Calculated properties

CsCl-type thallium monobromide [Pm-3m, #221] was studied in HSE06, where its calculated band gap equals 2.74 eV. Experimentally, TlBr (Pm-3m) has a band gap of 2.68 eV (CsCl type, indirect).
Lu2Ge2O5 [P-3m1] (at 4.5 GPa) was studied in GGA-PBE (remark: doubtful), where its hole mass (harmonic mean over directions) equals 1.534 m_e.
Within r²SCAN, Ba2PbSnO6 [Fm-3m] is found to have an energy of formation of -2.18 eV per atom.
Within GW (G₀W₀@PBE), HfSnSSe$_3$ [P3m1, #156] (biaxial ε$_∥$ = -3%, (0001) plane) is found to have a calculated band gap of 0.59 eV.
B2 PdAl [Pm-3m] (-0.5% biaxial strain in the (110) plane) was studied in MACE-MPA-0 (machine-learned potential), where its energy relative to the unstrained cell equals 0.543 meV/atom and its mean in-plane stress, positive in tension equals -1.226 GPa.
tetragonal zirconium(IV) oxide was studied in GGA-PBEsol, where its volume equals 11.1 Å³ per atom. Experimentally, ZrO2 (P42/nmc) has a volume of 11.16 Å³/atom (diffraction).
ordered GeS$_{0.5}$Se$_{0.5}$Te [C2/m, #12] was studied in GGA-PBE, where its volume equals 26.5 Å³ per atom.
Within GGA-PBE, ordered Mg$_{0.5}$Zn$_{0.5}$S [Cm, #8] is found to have a volume of 21.6 Å³ per atom.
Within PBE0@PBE, Cs$_4$BiTaCl$_{12}$ [R-3m, #166] ((0001)-plane biaxial strain: +1%, cell clamped out of plane) is found to have a calculated smallest direct gap of 3.148 eV.
AlO (aluminium(II) oxide) [F-43m, #216] was studied in r²SCAN+rVV10, where its density of states within about 0.4 eV of the Fermi level equals 0.353 states/eV per atom.
Cd$_2$Ga$_2$O$_5$ [P-3m1, #164] (at p = 6 GPa) was studied in GW (G₀W₀@PBE), where its calculated smallest direct gap equals 1.738 eV.
Within GGA-PBE, Fe$_2$CoNi [Cmmm, #65] is found to have an energy of formation of -0.01 eV per atom.
Within SevenNet-l3i5 (machine-learned potential), LiFeS$_2$ [P-3m1, #164] is found to have a volume of 14.3 Å³ per atom.
Co2RhNiP2 [P-62m] was studied in r²SCAN (remark: doubtful: it includes the strain energy of another functional's geometry), where its energy of formation equals -0.41 eV per atom.
Within GGA-PBE, rock-salt CrN [Fm-3m] (-3% uniaxial strain along [111]) (remark: not the ground state) is found to have a mean Fermi velocity of 2.302 10⁵ m/s, a spin polarisation near the Fermi level of 68.51 %, a largest spin moment on one atom of 2.360 μB and a uniaxial stress, positive in tension of -6.696 GPa. Experiment gives unstrained CrN (Fm-3m) an ordered moment of 2.4 μB (for Cr, in the orthorhombic phase below the Néel point, by neutron diffraction).
Within GGA-PBEsol, Y2InGaO6 [R3] (+3% shear strain between [1-100] and [0001]) is found to have a calculated smallest direct gap of 2.954 eV.
Within GGA-PBEsol, Hf3Ti4N7 [C2/m] is found to have a volume of 10.3 Å³ per atom.
Within r²SCAN, CoPt$_2$NiSi$_4$ [Pm, #6] (biaxial ε$_∥$ = +3%, (001) plane) is found to have a density of states within about 0.2 eV of the Fermi level of 0.292 states/eV per atom.
Ti2NbAlC2 [P3m1] (at 9 GPa) was studied in GGA-PBE, where its calculated band gap equals 0.00 eV.
InBi (indium monobismuthide) [P4/nmm, #129] (biaxial ε$_∥$ = +1%, (001) plane) was studied in PET-OMAD-S (machine-learned potential), where its energy relative to the unstrained cell equals 0.952 meV/atom and its mean in-plane stress, positive in tension equals 0.561 GPa.
NaFe2Ge3O9 [P-1] was studied in r²SCAN, where its net moment equals 0.05 μB per atom.
Within r²SCAN, MoPt$_2$Si$_3$ [Pmc2$_1$, #26] (+3% uniaxial deformation along [100]) is found to have a lattice constant a of 3.597 Å, a lattice constant b of 9.107 Å, a lattice constant c of 5.461 Å, a density of 10.59 g/cm³, a mean distance to the nearest neighbour of 2.443 Å and a shortest distance from Si to its first shell of neighbours of 2.389 Å. Measurements on MoPt2Si3 (Pmc21) find a = 3.484, b = 9.151, c = 5.482 Å (293 K, diffraction, on the paper's own axes).
Nb$_2$NPO [P2/m, #10] (in the V$_2$NPO lattice) was studied in r²SCAN, where its calculated band gap equals 0.00 eV.
An isolated sheet of ordered W$_{0.5}$Mo$_{0.5}$S$_2$ (biaxial in-plane strain ε = +1.5%) was studied in HSEsol, where its electron affinity equals 4.12 eV.